Computed values

DFT (PBEsol) gives HfSiO4 (Cmmm) (at 3 GPa) (remark: without LO-TO splitting) a highest Γ-point phonon frequency of 867 cm⁻¹. As measured, HfSiO4 (I41/amd) at ambient pressure has a highest zone-centre phonon of 1018 cm⁻¹ (Raman spectroscopy).
DFT (PBE) gives TiNbC2 (P4/mmm) (remark: without LO-TO splitting) a highest Γ-point phonon frequency of 606 cm⁻¹.
DFT (PBEsol) gives barium gold indium arsenide (BaAuInAs$_{2}$) (#156) (under uniaxial strain of +1.5% in the [0001] direction) a V/N of 27.4 A^3/atom.
HSE06 hybrid DFT predicts that scandium indium aluminum nitride (Sc$_{3}$InAl$_{2}$N$_{6}$) (#38) (in the unit cell of Sc$_{3}$GaAl$_{2}$N$_{6}$) has a calculated E$_{gap}$ of 2.72 eV.
revPBE predicts that rutile titanium(IV) oxide (#136) has a calculated E$_{gap}$ of 1.86 eV. In experiments on it, the band gap is 3.05 eV (rutile).
r²SCAN+rVV10 predicts that thorium manganese nitride (Th$_{2}$MnN$_{3}$) (#12) has an electronic density of states near the Fermi level (within about 0.4 eV) of 0.355 states/eV per atom and a largest local magnetic moment (spin contribution) of 2.416 μB.
MEAM (force field) predicts that MnCoNi$_{6}$ intermetallic (#123) (under uniaxial strain of -1% in the [110] direction) has an E$_{strain}$ of 0.819 meV/atom and a uniaxial stress (tension positive) of -2.394 GPa.
rev-vdW-DF2 gives CdCl2-type manganous chloride (remark: not the ground state) a bulk modulus B$_{0}$ of 24 GPa. As measured, MnCl2 (R-3m) has a bulk modulus of 17.8 GPa.
DFT (PBEsol) predicts that rock-salt magnesium selenide (#225) has an arithmetic mean of the Voigt and Reuss shear moduli of 44.66 GPa, a VRH Young's modulus of 109.2 GPa, a C$_{11}$ of 128.4 GPa, a C$_{12}$ of 33.98 GPa and a C$_{44}$ of 43.04 GPa.
DFT (PBE) gives AlAsGaSb (#160) (remark: doubtful: the gap is so narrow that the bands may be inverted) an electron effective mass of 0.05 m₀.
DFT (PBE) predicts that ordered Ta$_{0.5}$Nb$_{0.5}$C (#187) has an electronic density of states near the Fermi level (within about 0.2 eV) of 0.444 states/eV per atom.
PBE+U gives potassium nickel gallium fluoride (K$_{2}$NiGaF$_{7}$) (#74) a V/N of 14.6 A^3/atom.
DFT (PBE) predicts that MgCuPI (P4/mmm) has a V/N of 21.0 A^3/atom.
DFT (PBEsol) gives CGe$_{5}$Si$_{4}$Sn$_{2}$ (#156) an electronic density of states near the Fermi level (within about 0.4 eV) of 0.134 states/eV per atom.
DFT (PBEsol) gives LiMgPt$_{4}$ intermetallic (#174) (+2.4% biaxial strain parallel to (0001)) an electronic density of states near the Fermi level (within about 0.2 eV) of 0.516 states/eV per atom, an E$_{strain}$ of 17.80 meV/atom and a ⟨σ$_{∥}$⟩ (tension positive) of 7.637 GPa.
AM05 gives ordered Zn$_{0.25}$Cd$_{0.75}$S (#8) (under uniaxial strain of +1% in the [001] direction) a calculated minimum direct band gap of 1.312 eV.